First-principles data

KSnO₂F [P4/mmm]
functional: HSE
calculated energy band gap: 1.5 eV

Rb₂TeSe₄ [C2/m]
functional: an optimally tuned hybrid with spin-orbit coupling
calculated energy band gap: 1.9 eV

LiClO₄ [I4̄]
functional: HSE
calculated energy band gap: 8.3 eV

Sr2Pt3O8 [R-3m]
functional: r²SCAN
calculated energy band gap: 1.0 eV

EuLu3Al4 [I4/mmm]
functional: GGA-PBE
calculated energy band gap: 0.0 eV

AgVCl₆ [P4₂/m]
functional: HSE
calculated energy band gap: 1.2 eV

Be₂ThF₈ [I4̄]
functional: PBE0
calculated energy band gap: 10.3 eV

Pd₅Sn₃ [Cmcm]
functional: GGA-PBE
calculated energy band gap: 0.0 eV

Fe₂BeSi [P4/nmm]
functional: r²SCAN
calculated energy band gap: 0.0 eV

Cs₂PtBr₆ [P3̄m1]
functional: r²SCAN+rVV10
calculated energy band gap: 1.6 eV
experimental value: Cs2PtBr6 (Fm-3m): optical gap 1.88 eV (powder)

Pb₄MgTiNb₂O₁₂ [Pmm2]
functional: HSE
calculated energy band gap: 3.6 eV

Cu2Ni2CoO5 [C2/m]
functional: r²SCAN+U
calculated energy band gap: 1.0 eV

CaBiO₂Cl [Cmcm]
functional: G0W0 with spin-orbit coupling
calculated energy band gap: 5.1 eV

Na₃SbS₃ [R3m]
functional: GGA-PBE
calculated energy band gap: 2.6 eV

KBi₂CdO₆ [P1̄]
functional: r²SCAN+rVV10
calculated energy band gap: 1.0 eV

LiAsSe2 [P21/c]
functional: HSE
calculated energy band gap: 2.5 eV
experimental value: LiAsSe2 (Cc): band gap 1.11 eV (powder)